First-principles data

Compound & Symmetry & Case & Theory & Remark & Result & measured \\
\hline
β′-MoO3 & P21/c & Mg substituting for Mo (site 1 of 2), 1 in 8 & r2SCANh & - & computed max. energy gap near E_F 1.577 eV; computed HOMO-LUMO energy gap ΔE_HL 1.577 eV; net spin magnetic moment per cell 4 μB; max. atomic spin moment m_s 1.544 μB & undoped MoO3 (orthorhombic, Pnma): band gap = 3.03 eV (powder, UV-vis diffuse reflectance) \\
monoclinic Cd5STe4 & Cm & Bi(Te) defect (site 2 of 2), site fraction 1/12 & DFT-HSE06 & - & computed max. energy gap near E_F 0.860 eV; computed HOMO-LUMO energy gap ΔE_HL 0.000 eV & - \\
trigonal HfSnS3Se & P3m1 & - & DFT (LDA) & - & computed max. energy gap near E_F 0.393 eV; computed HOMO-LUMO energy gap ΔE_HL 0.393 eV & - \\
rhombohedral MgPdF6 & R-3 & Be(Mg) defect, site fraction 1/4 & r2SCANh & - & computed max. energy gap near E_F 3.322 eV; computed HOMO-LUMO energy gap ΔE_HL 3.322 eV & - \\
trigonal Sn3Ge2Si7 & P3m1 & C(Si) defect (site 7 of 7), site fraction 1/21 & DFT-HSE06 & - & computed max. energy gap near E_F 0.710 eV; computed HOMO-LUMO energy gap ΔE_HL 0.710 eV & - \\
trigonal CsFeMo2O8 & P-3m1 & V(Mo) (q = 0) defect, periodic cell with 36 atoms & HISS & not the ground state; doubtful & computed max. energy gap near E_F 3.888 eV & - \\
Mg2CuTeO6 & P1 & - & PBEsol0 & - & computed max. energy gap near E_F 4.237 eV; computed HOMO-LUMO energy gap ΔE_HL 4.237 eV; max. atomic spin moment m_s 0.757 μB & - \\
hexagonal W3MoS6Se2 & P-6m2 & Se(S) (q = 0) defect (site 3 of 3), periodic cell with 36 atoms & r2SCAN+rVV10 & - & computed max. energy gap near E_F 0.335 eV; computed HOMO-LUMO energy gap ΔE_HL 0.335 eV & - \\
stannite Cu2CdGeSe4 & I-42m & - & revM06 & - & computed max. energy gap near E_F 2.699 eV; computed HOMO-LUMO energy gap ΔE_HL 2.699 eV & band gap = 1.29 eV (stannite, 300 K, indirect) \\
tetragonal ZnAg11Nb4S16 & I-42m & - & r2SCAN+D3(BJ)-ATM & - & computed max. energy gap near E_F 1.105 eV; computed HOMO-LUMO energy gap ΔE_HL 0.393 eV & - \\
tetragonal HfO2 & P42/nmc & Co(Hf) defect, with 25% cobalt & PBEsol+SOC & doubtful: the moment doesn't fit the electron count, so bands are partly filled on this k-mesh & computed max. energy gap near E_F 1.939 eV; computed HOMO-LUMO energy gap ΔE_HL 0.000 eV & undoped HfO2 (monoclinic, P21/c): band gap = 5.7 eV \\
trigonal ScPbIO6 & P312 & V(O) (q = 0) defect, periodic cell with 27 atoms & DFT-HSE06 & - & computed max. energy gap near E_F 3.103 eV; computed HOMO-LUMO energy gap ΔE_HL 3.103 eV & - \\
orthorhombic BaMgTe2O7 & Ama2 & - & evGW0@r2SCAN & - & computed max. energy gap near E_F 4.856 eV; computed HOMO-LUMO energy gap ΔE_HL 4.856 eV & - \\
orthorhombic LiMnO2 & Fddd & Mg(Li) defect, site fraction 1/8 & HSEsol & - & computed max. energy gap near E_F 1.978 eV; computed HOMO-LUMO energy gap ΔE_HL 1.978 eV; net spin magnetic moment per cell 1 μB; max. atomic spin moment m_s 4.304 μB & - \\
orthorhombic MgSiN2 & Pna21 & F(N) defect (site 2 of 2), site fraction 1/16 & RS-DDH & - & computed max. energy gap near E_F 4.610 eV; computed HOMO-LUMO energy gap ΔE_HL 4.610 eV & undoped MgSiN2 (Pna21): band gap = 5.6 eV (X-ray emission and absorption) \\
monoclinic In5AlNP5 & Cm & - & r2SCANh & doubtful & computed max. energy gap near E_F 0.237 eV; computed HOMO-LUMO energy gap ΔE_HL 0.237 eV & - \\
triclinic NaMoO2 & P-1 & - & DFT (LDA) & - & computed max. energy gap near E_F 1.042 eV; computed HOMO-LUMO energy gap ΔE_HL 1.042 eV & - \\
H4NI phase III & - & Te(I) defect, site fraction 1/8 & PBEsol+SOC & doubtful: the moment doesn't fit the electron count, so bands are partly filled on this k-mesh & computed max. energy gap near E_F 2.377 eV; computed HOMO-LUMO energy gap ΔE_HL 0.046 eV & - \\
orthorhombic Na2Pd3O4 & Immm & V(Na) (q = 0) defect, periodic cell with 36 atoms & DFT (LDA) & doubtful & computed max. energy gap near E_F 0.484 eV & - \\
trigonal Mg2Zn2S3Te & P3m1 & V(Mg) (q = 0) defect (next to 1 S and 3 Te), periodic cell with 32 atoms & PBE0 & doubtful & computed max. energy gap near E_F 0.920 eV; net spin magnetic moment per cell 0.500 μB; max. atomic spin moment m_s 0.139 μB & - \\
In2S3 & Pbam & - & r2SCAN+D3(BJ) & - & computed max. energy gap near E_F 1.666 eV; computed HOMO-LUMO energy gap ΔE_HL 1.666 eV & In2S3 (β, I41/amd): band gap = 2.0 eV \\
monoclinic K2S2O5 & P21/m & H(O) defect (site 1 of 3), site fraction 1/20 & HSE12s & - & computed max. energy gap near E_F 2.974 eV; computed HOMO-LUMO energy gap ΔE_HL 2.974 eV; net spin magnetic moment per cell 1 μB; max. atomic spin moment m_s 0.168 μB & - \\
rhombohedral MnZnTi2O6 & R3 & In(Zn) defect, site fraction 1/4 & DFT-HSE06 & - & computed max. energy gap near E_F 2.503 eV; computed HOMO-LUMO energy gap ΔE_HL 0.432 eV; max. atomic spin moment m_s 4.327 μB & - \\
Zn2In3AlO8 & R-3m & neutral O vacancy (next to 3 In and 1 Zn), 28-atom cell & DFT-HSE06 & - & computed max. energy gap near E_F 1.704 eV; computed HOMO-LUMO energy gap ΔE_HL 1.704 eV & - \\
orthorhombic B5N3P2 & Imm2 & Si(B) defect (next to 4 N), site fraction 1/35 & DFT-HSE06 & - & computed max. energy gap near E_F 0.595 eV; computed HOMO-LUMO energy gap ΔE_HL 0.000 eV & - \\
AsS & P212121 & O substituting for S (site 1 of 2), 1 in 16 & HSE06+D3(BJ) & - & computed max. energy gap near E_F 2.465 eV; computed HOMO-LUMO energy gap ΔE_HL 2.465 eV & undoped AsS (α-realgar, P21/c): band gap = 2.4 eV \\
2H-ScCuO2 & P63/mmc & Nb(Cu) defect, site fraction 1/8 & DFT-HSE06 & - & computed max. energy gap near E_F 0.450 eV; computed HOMO-LUMO energy gap ΔE_HL 0.401 eV; net spin magnetic moment per cell 2 μB & undoped ScCuO2 (phase not stated): optical gap = 3.3 eV \\
orthorhombic CdZnSeTe & I212121 & V(Se) (q = 0) defect (site 1 of 2), periodic cell with 32 atoms & DFT-r2SCAN & - & computed max. energy gap near E_F 1.385 eV; computed HOMO-LUMO energy gap ΔE_HL 1.385 eV & - \\
WTe2 & - & Sb(Te) defect in a sheet, site fraction 1/24 & HLE17 & - & computed max. energy gap near E_F 0.958 eV; computed HOMO-LUMO energy gap ΔE_HL 0.000 eV & - \\
trigonal W4STe7 & P3m1 & - & DFT-HSE06 & - & computed max. energy gap near E_F 0.473 eV; computed HOMO-LUMO energy gap ΔE_HL 0.473 eV & - \\
GaAl3P2As2 & Amm2 & - & DFT-HSE06 & - & computed max. energy gap near E_F 1.914 eV; computed HOMO-LUMO energy gap ΔE_HL 1.914 eV & - \\
monoclinic TiSi7C8 & Cm & - & vdW-DF-cx & - & computed max. energy gap near E_F 1.581 eV; computed HOMO-LUMO energy gap ΔE_HL 1.581 eV & - \\